First-principles data

At the HSE06+D3 level, rhenium(VII) oxide (space group P2₁2₁2₁) (remark: D3 may have made this false) shows a lattice constant a of 5.412 Å, a b of 12.480 Å and a lattice parameter c of 15.199 Å. As measured, it has a = 5.448, b = 12.508, c = 15.196 Å (diffraction, on the paper's own axes).
According to MS2, NaCl-type lithium iodide has a lattice constant a of 5.956 Å. Experiment gives it a = 6 Å (rock salt, X-ray diffraction).
At the rev-vdW-DF2 level, otavite (cadmium carbonate) (space group R3̄c) shows a lattice constant a of 4.978 Å and a lattice parameter c of 16.221 Å. Experimentally, it has a = 4.92, c = 16.296 Å (X-ray powder diffraction).
According to DFT (PBE), Cd₃Cs₂Te₄ (space group Ibam) has a lattice constant a of 6.893 Å, a b of 13.428 Å and a lattice parameter c of 15.811 Å. In the lab, it shows a = 6.667, b = 13.01, c = 15.39 Å (diffraction, on the paper's own axes).
At the SCAN level, orthorhombic Ba2SiO4 (space group Pnma) shows a lattice constant a of 7.514 Å, a b of 5.789 Å and a lattice parameter c of 10.263 Å. In the lab, it shows a = 7.507, b = 5.811, c = 10.22 Å (powder XRD, on the paper's own axes).
At the DFT (PBEsol) level, 211 MAX phase vanadium aluminum carbide shows a lattice constant a of 2.878 Å and a lattice parameter c of 13.022 Å. When it is measured, a = 2.91, c = 13.14 Å (powder, XRD).
According to rVV10, thorium(IV) nitride (space group R3̄m) has a lattice constant a of 3.908 Å and a lattice parameter c of 27.833 Å. As measured, it has a = 3.873, c = 27.384 Å (diffraction).
According to r2SCAN+D4, B₃HLiNaO₈Si (space group P2₁/c) has a lattice constant a of 6.713 Å, a b of 13.750 Å, a lattice parameter c of 7.630 Å and a lattice parameter β of 124.06 deg.
According to r2SCAN+D3, pentaniobium trisilicide (space group I4/mcm) has a lattice constant a of 6.554 Å and a lattice parameter c of 11.817 Å. When it is measured, a = 10.026, c = 5.072 Å (β, W5Si3 type).
At the DFT (PBE) level, thallium lead iodide (space group Cmcm) shows a lattice constant a of 4.694 Å, a b of 15.489 Å and a lattice parameter c of 11.996 Å. In the lab, it shows a = 4.622, b = 14.871, c = 11.814 Å (295 K, powder X-ray diffraction, on the paper's own axes).
According to r2SCAN meta-GGA, cubic perovskite CsCaCl3 (space group Pm-3m) has a lattice constant a of 5.416 Å. In experiments on CsCaCl3 (Pm-3m), a = 5.396 Å (perovskite).
At the LAK level, C15 Al₂Ca shows a lattice constant a of 7.964 Å. As measured, it has a = 8.038 Å (Cu2Mg type).
According to vdW-DF3-opt2, strontium lithium nitridoaluminate (space group P1̄) has a lattice constant a of 5.845 Å, a b of 7.478 Å, a lattice parameter c of 9.929 Å, an interaxial angle alpha of 83.61 deg, a lattice parameter β of 76.84 deg and a γ of 79.58 deg.
At the DFT (PBEsol) level, Ga₃Ge₂Nd₃O₁₀S₃ (space group P6̄2c) shows a lattice constant a of 10.019 Å and a lattice parameter c of 7.319 Å. Experimentally, Ga3Ge2Nd3O10S3 (P-62c) has a = 10.016, c = 7.337 Å (hexagonal, single crystal).
According to r2SCAN+D4, 2-manganese tetraphosphide has a lattice constant a of 5.079 Å, a b of 5.793 Å, a lattice parameter c of 5.825 Å, an interaxial angle alpha of 107.23 deg, a lattice parameter β of 115.89 deg and a γ of 93.77 deg. Experiment gives it a = 5.861, b = 5.104, c = 5.836 Å (diffraction, on the paper's own axes).
According to r2SCAN meta-GGA, δ-yttrium sulfide has a lattice constant a of 10.201 Å, a b of 4.033 Å, a lattice parameter c of 17.646 Å and a lattice parameter β of 98.63 deg.
At the PBE0 level, B2 AuSc shows a lattice constant a of 3.392 Å. In the lab, it shows a = 3.369 Å (experimental lattice constant quoted from earlier work).
According to RPBE, GeIr (space group Pnma) has a lattice constant a of 5.631 Å, a b of 3.631 Å and a lattice parameter c of 6.372 Å. In the lab, it shows a = 5.611, b = 3.49, c = 6.281 Å (diffraction, on the paper's own axes).
According to r2SCAN0, o-C₃Fe₇ (space group Pnma) (remark: it relaxed far from the starting structure) has a lattice constant a of 4.669 Å, a b of 7.065 Å and a lattice parameter c of 12.579 Å. Experiment gives it a = 4.537, b = 6.892, c = 11.913 Å (diffraction, on the paper's own axes).
At the revTPSS level, strontium hydroxide (space group Pnma) shows a lattice constant a of 9.882 Å, a b of 3.940 Å and a lattice parameter c of 6.057 Å.
According to r2SCAN+D3, cadmium chloride (space group R3̄m) has a lattice constant a of 3.840 Å and a lattice parameter c of 17.501 Å. When it is measured, a = 3.854 Å (CdCl2 type).
At the rVV10 level, NaCl-type lanthanum monotelluride shows a lattice constant a of 6.543 Å. In the lab, it shows a = 6.42 Å (NaCl structure, X-ray powder diffraction).
According to DFT (PBEsol), rocksalt thorium mononitride (space group Fm3̄m) has a lattice constant a of 5.128 Å. Experiment gives ThN (Fm-3m) a = 5.15 Å (diffraction).
At the vdW-DF-cx level, post-perovskite calcium iridate shows a lattice constant a of 3.176 Å, a b of 9.690 Å and a lattice parameter c of 7.273 Å. In the lab, it shows a = 3.135, b = 9.877, c = 7.296 Å (100 K, diffraction, on the paper's own axes).